First-principles data

crystal	space group	system	theory	cell volume per atom [Å³/atom]	measured
ZnN6	#5	biaxially strained by -1.6% in the (001) plane	PBEsol	13.8	-
Sr2IrPtC2	Pmmm	-	HISS	19.8	-
In2Ca2SrAs4	#12	-	r2SCAN+D3(BJ)	28.5	-
FrAgCu2Se2	C2/m	-	r2SCAN+D3(BJ)	31.0	-
Ti3WCN	#38	-	PET-MAD-S 1.6 (machine-learned potential)	12.4	-
CoMnTe	#216	-	HSE06	17.1	-
SrCa2LaNi	P4/mmm	-0.75% biaxial strain in the (100) plane	HSE06	36.6	-
CsI	P63/mmc	-	HSE06	59.7	CsI (Pm-3m): volume = 47.62 Å³/atom (diffraction)
Al3PAsSb	#20	pressure: 4.5 GPa	PET-OMat-S+D3(BJ) (machine-learned potential)	22.4	-
SiGe	#187	-	LDA	20.9	-
ZnCd3Se2Te2	Amm2	-	PET-MAD-S 1.6 (machine-learned potential)	30.3	-
rock-salt ScN	Fm-3m	+1.5% biaxial strain in the (110) plane	HSE06	11.6	unstrained ScN (Fm-3m): volume = 10.94 Å³/atom (diffraction)